formula	space group	system	method	calculated direct gap Eg,dir [eV]	observed
argutite (GeO₂)	-	-	HSE06@PBE	2.980	band gap = 4.68 eV (rutile)
rhombohedral ordered Mg₀.₅Zn₀.₅O	R3̄m	(112̄0) surface, film thickness 9.0 Å	HSE06@PBE	2.871	Mg0.5Zn0.5O (alloy, P63mc): band gap = 4.5 eV (film)
AlAs	-	thin (110)-oriented layer, slab thickness of about 10 Å	HSE06+D3(BJ)	1.953	-
wurtzite CdSe	P63mc	(10-10) surface, 3.8 Å film	LDA	1.756	bulk CdSe (hexagonal, P63mc): band gap = 1.74 eV
tetragonal ordered Ge₀.₅Si₀.₅O₂	I4₁md	(110) surface, film thickness 4.3 Å	r2SCAN	3.685	-
HSi₄	-	two-dimensional crystal	PBE	1.670	-
orthorhombic ordered Sn₀.₅Ge₀.₂₅Si₀.₂₅O₂	Cmm2	(100) surface, film thickness 9.6 Å	HSE06@PBE	2.648	-
TeZn	-	thin (101̄0)-oriented layer, ≈11 Å thick, Te → Se substitution at the outermost Te sites	HSE06@PBE	2.421	-
rhombohedral ordered GaTe₀.₅Se₀.₅	R3m	two-dimensional crystal, layer count 3	HSE06@PBE	1.216	GaTe0.5Se0.5 (alloy, monoclinic, C2/m): band gap = 1.8 eV (nanostructure, photoluminescence)
WMoTe4	Pmmn	-	HSE06@PBE	1.285	-
trigonal Ge₄SiSn	P3m1	(112̄0) surface, 4.1 Å layer with hydrogen surface passivation	PBE	2.004	-
In4O3Te3	Cm	(010) surface, 6.3 Å film	LDA	0.492	-
wurtzite GaSb	P63mc	(11-20) surface, 10.8 Å film	HSE06	1.687	GaSb (P63mc): band gap = 0.84 eV (nanostructure, monochromated valence EELS onset)
MgO	-	(110) film, about 10 Å thick	HSE06	3.430	-
CuPt-ordered In₀.₅Ga₀.₅As	-	(112̄0) surface, film thickness 8.3 Å	PBEsol	1.030	bulk In0.5Ga0.5As (alloy, F-43m): band gap = 0.75 eV
α-F₂Pb	Pnma	(010) surface, film thickness 7.8 Å	HSE06	5.681	bulk F2Pb (cubic, Fm-3m): band gap = 5.0 eV
monoclinic O₅TaV	P2₁/m	(010) surface, film thickness 7.5 Å	PBE	1.801	-
monoclinic PS₃Zn	C2/m	two-dimensional crystal, layer count 1	rev-vdW-DF2	2.473	-
scheelite GeHfO₄	-	-	PBEsol	4.285	-
tetragonal Ba₃In₂O₆	I4/mmm	(101) surface, film thickness 8.2 Å	PBEsol	1.260	-
Si3GeC2O4	C2	sheet, 1 layer	r²SCAN+D3(BJ)	2.864	-
orthorhombic BaF₂	-	(001) surface, film thickness 4.0 Å	HSE03	7.903	bulk BaF2 (fluorite, Fm-3m): smallest direct gap = 11.0 eV (single crystal, Γ15-Γ1 interband transition, above exciton peak, reflection spectra)
monoclinic ordered Ga₀.₇₅Al₀.₂₅P₀.₇₅As₀.₂₅	Cm	(010) surface, film thickness 3.9 Å	HSE06@PBE	2.770	-
alpha-MoO₃	-	two-dimensional crystal, layer count 1	HSE06@PBE	4.148	MoO3 (orthorhombic alpha-MoO3, Pnma): smallest direct gap = 3.2 eV (nanostructure, diffuse reflectance spectroscopy)